DFT results

| Compound | Space group | System | Theory | Remark | Average volume per atom [A^3/atom] | measured |
|---|---|---|---|---|---|---|
| B1 YN | - | ε_[001] = +2%, uniaxial | hybrid DFT (HSE06) | - | 14.7 | unstrained YN (Fm-3m): volume = 14.65 Å³/atom (diffraction) |
| PtPd2C2 | C2 | biaxial ε_∥ = -1.5%, (010) plane | DFT (r2SCAN) | - | 12.4 | - |
| ThNa2P2 | P-3m1 | - | DFT (r2SCAN) | - | 24.6 | - |
| Ga6Au3Pd | P3m1 | - | DFT-PBEsol | - | 18.2 | - |
| AuSr2LiO4 | P4/mmm | biaxial ε_∥ = +1%, (001) plane | DFT (r2SCAN) | - | 14.2 | - |
| Fe2Ti3Zr6Hf3Se4 | P31m | 3 GPa | CHGNet 0.3.0 (machine-learned potential) | - | 18.2 | - |
| Ti3GeN2 | P63/mmc | -2.25% biaxial strain in the (11-20) plane | DFT (r2SCAN) | - | 11.3 | - |
| InAlO3 | R3c | - | DFT (r2SCAN) | - | 10.2 | - |
| Hg2MgSeTe2 | Immm | - | DFT-PBEsol | - | 25.5 | - |
| ε-TiO | - | - | DFT (LDA) | - | 9.9 | TiO (Fm-3m): volume = 9.11 Å³/atom (diffraction) |
| β-TiAl2O5 | - | ε_[001] = -1%, uniaxial | rigid-ion Morse (force field) | doubtful: it relaxed to a cell whose proportions differ from the given one's by over 8% | 10.2 | - |
| GaInY4N2 | P-6m2 | - | MS0 | - | 20.4 | - |
| LiGaCl4 | I-4 | - | WC | - | 26.8 | - |
| FeSr2AsO6 | I4/m | ↑↓↑↓ spin stacking of (001) planes | DFT-PBEsol | - | 11.4 | - |
| CTe2 | P42/mnm | - | PBEsol+D3(BJ) | - | 29.0 | - |
| Ni5Co2Fe2 | C2/m | - | MACE-MPA-0 (machine-learned potential) | - | 11.2 | - |
| Pd3Pt3Y2 | Pmmm | biaxial ε_∥ = +1%, (001) plane | DFT-PBEsol | - | 16.8 | - |
| CaAuP | P63/mmc | - | BLYP | - | 22.5 | volume = 20.47 Å³/atom (diffraction) |
| GaCr2VO6 | R3 | - | DFT-PBEsol | not the ground state | 9.7 | - |
| C10H10Cl4N2Pt | C2/m | 6 GPa | rVV10 | - | 9.8 | C10H10Cl4N2Pt (C2/m) at ambient pressure: volume = 11.74 Å³/atom (173 K, diffraction) |
| Sn2BiNaO6 | Cmm2 | - | DFT-PBEsol | - | 13.4 | - |
| BiCuO2 | Immm | - | LDA+U | - | 15.9 | - |
| Hg2Mg2SSe3 | R3m | - | PBE0 | - | 26.9 | - |
| C7H5NO5 | P-1 | - | SevenNet-0+D3(BJ) (machine-learned potential) | - | 10.3 | volume = 9.91 Å³/atom (120 K, diffraction) |
| IrCaO3 | P6322 | 2 GPa | DFT-PBEsol | - | 13.1 | IrCaO3 (Cmcm) at ambient pressure: volume = 11.31 Å³/atom (205 K, diffraction) |
| GaY3O6 | Cmc21 | - | hybrid DFT (HSE06) | - | 13.2 | - |
| PtRuBaO6 | P-31c | - | DFT (r2SCAN) | - | 15.1 | - |
| TaHfBa2O6 | P4/mmm | biaxial ε_∥ = +2%, (110) plane | DFT (r2SCAN) | - | 14.5 | - |
| GaPdSc | P63/mmc | - | DFT (r2SCAN) | - | 17.1 | - |
| IrMnO4 | Pmc21 | - | r2SCAN+D3(BJ) | doubtful | 11.2 | - |
| FeS | P-6m2 | 12 GPa | MS1 | not the ground state; doubtful | 12.5 | FeS (P-62c) at ambient pressure: volume = 15.10 Å³/atom (diffraction) |
| KLaZrSnO6 | I-4 | +2% biaxial strain in the (110) plane | CHGNet 0.3.0 (machine-learned potential) | - | 14.4 | - |